Simulation summary

Calculations on an Ag(Zn) center in rhombohedral Hg1 S1 Se1 Zn1 [R3m] (25% Ag) with GGA-PBEsol yield a calculated electronic gap between occupied and empty levels of 0.000 eV. With GGA-PBE, we obtain for the (001) surface of NaCl-type lutetium(III) nitride (9.5 Å film) an E_vac − E_CBM of 2.96 eV. With GGA-PBE, we obtain for a S(Cl) center in tetragonal Br1 Cl1 F2 Pb2 [P4mm] (1 in 4) an a of 4.161 Å, a c-axis length of 7.794 Å, a mean dopant-site bond length (CN = 8) of 3.136 Å and a change in average atomic volume of 0.208 %. With GGA-PBE, we obtain for a Zr(Nb) center in pyrochlore calcium pyroniobate (1 in 8) (remark: doubtful: it includes the strain energy of another functional's geometry) a substitution energy of -0.43 eV. With DFT-LDA, we obtain for the (110) surface of WGe2 [I4/mmm] (9.4 Å film) (remark: doubtful: it includes the strain energy of another functional's geometry) a surface energy σ of 2.01 J m-2. With GGA-PBEsol, we obtain for a sheet of Mo2 Se1 Te7 W2 an average DOS within approximately ±0.4 eV of the Fermi level of 0.257 states/eV per atom and a ΔE_mix vs. isostructural 2D WMoTe4 and 2D WMoSe4 of -6.046 meV per atom. Calculations on Bi substituting for Sn in Pb2SnSe3 [P-3m1] (1 in 4) with r²SCAN (remark: doubtful: it includes the strain energy of another functional's geometry) yield a substitution energy of 0.68 eV. Calculations on a Sb(S) center in hexagonal Nb1 S2 Se2 W1 [P-6m2] (1 in 8) with PET-MAD-S 1.6 (machine-learned potential) (remark: doubtful: it includes the strain energy of another functional's geometry) yield a substitution energy of 2.50 eV. With GGA-PBE, we obtain for a V(P)^0 center in rhombohedral K4 P2 Zn1 [R-3m] (under +1% of biaxial strain in the (0001) plane, 28-atom cell) (remark: doubtful) a net spin magnetisation per cell of 0.000 μ_B and a largest local magnetic moment (spin contribution) of 0.000 μ_B. Calculations on a Te(I) center in orthorhombic KI (potassium iodide) [Immm] (under -2.25% of biaxial strain in the (110) plane, 25% Te) with TASK yield a net spin magnetisation per cell of 1 μ_B and a largest local magnetic moment (spin contribution) of 0.380 μ_B. Calculations on the (001) surface of monoclinic Al3 As2 Y2 [C2/m] (21.0 Å film) with PET-MAD-S 1.6 (machine-learned potential) yield a surface energy σ of 0.75 J m-2. With rVV10, we obtain for a sheet of CdI2-type hafnium(IV) sulfide (3 layers) a harmonic average of the effective mass of holes over crystal directions of 0.314 m0. Calculations on the (11-20) surface of trigonal As1 Ga1 In1 P1 [P3m1] (8.1 Å film) with r²SCAN (remark: doubtful: it includes the strain energy of another functional's geometry) yield a surface energy σ of 0.50 J m-2. With GGA-PBEsol, we obtain for the (11-20) surface of WC-type NbN [P-6m2] (5.8 Å film) an average DOS within approximately ±0.2 eV of the Fermi level of 0.572 states/eV per atom. Calculations on In2Al8P5Sb2As3 [Cm] with rSCAN (remark: doubtful: it includes the strain energy of another functional's geometry) yield an E_f of -0.53 eV per atom. Calculations on a Te(Br) center in tetragonal Cs2PdBr4 (cesium tetrabromopalladate) [P4/mmm] (1 in 16) with SCAN yield a net spin magnetisation per cell of 1 μ_B and a largest local magnetic moment (spin contribution) of 0.440 μ_B. Calculations on a V(W)^0 center in trigonal S3 Se1 Ta1 W1 [P3m1] (24-atom cell) with r2SCAN+D3(BJ) yield an average DOS within approximately ±0.4 eV of the Fermi level of 0.572 states/eV per atom. With EAM (force field), we obtain for orthorhombic Al2 Co1 Cu1 [Pmn2_1] (remark: doubtful: it relaxed to a cell whose proportions differ from the given one's by over 8%) a lowest ω_opt(Γ) (< 0 if imaginary) of 95.96 1/cm. With PBEsol+D3(BJ), we obtain for Ga2AlAsSb2 [Cmc21] an E_f of -0.11 eV per atom. Calculations on monoclinic Rh3 Te4 [C2/m] with PET-MAD-S 1.6 (machine-learned potential) yield a volume per atom of 22.4 Å^3/atom. Calculations on cubic Ag3 I4 Na1 [P-43m] with GFN1-xTB (tight binding) yield a volume per atom of 36.9 Å^3/atom. With GGA-PBE, we obtain for the (0001) surface of rhombohedral Ta3 Zr2 [R-3m] (14.6 Å film) a work function φ of 3.05 eV. Calculations on monoclinic In2 Ni3 Sb2 [C2/m] with r²SCAN yield an a of 12.37 Å, a unit-cell edge length b of 4.104 Å, a c-axis length of 5.080 Å, a density of 8.542 g/cc, a mean nearest-neighbour (NN) spacing of 2.556 Å and an angle between the a and c axes of the conventional cell of 101.8 deg. With SevenNet-l3i5 (machine-learned potential), we obtain for the (110) surface of monoclinic Mo1 Si6 W2 [C2/m] (8.5 Å film) a surface energy σ of 1.93 J m-2. With GGA-PBEsol, we obtain for MgCd3S4 [P21/m] a smallest interatomic separation of 2.623 Å. With GGA-PBEsol, we obtain for the (001) surface of orthorhombic Al1 Ga1 P2 [Pmmn] (7.2 Å film) a surface energy σ of 0.64 J m-2. Calculations on monoclinic N5 Sc3 Y2 [C2/m] with HSEsol yield a calculated band gap of 0.88 eV. Calculations on monoclinic GaAlO3 with HSE06@PBE yield a calculated band gap of 5.07 eV. In the lab, GaAlO3 (alloy, R-3c) shows a band gap of 6.45 eV (film, XPS energy-loss onset). With PBE+D3, we obtain for a V(Li)^0 center (next to 4 Au and 4 Li) in cubic Au1 Li3 [Fm-3m] (32-atom cell, Au-rich) (remark: doubtful: it includes the strain energy of another functional's geometry) a formation energy E_f of 0.10 eV. Calculations on the (100) surface of ZnSiO3 [C2/m] (17.6 Å film) with PBEsol+D3(BJ) yield an IP of 6.32 eV. With AM05, we obtain for orthorhombic Ge1 O4 Ti1 [Pmmm] an E_f of -2.41 eV per atom. With GGA-PBE, we obtain for the (001) surface of monoclinic HfTiO4 (hafnium titanate) [C2/m] (21.7 Å film) an E_vac − E_CBM of 3.93 eV.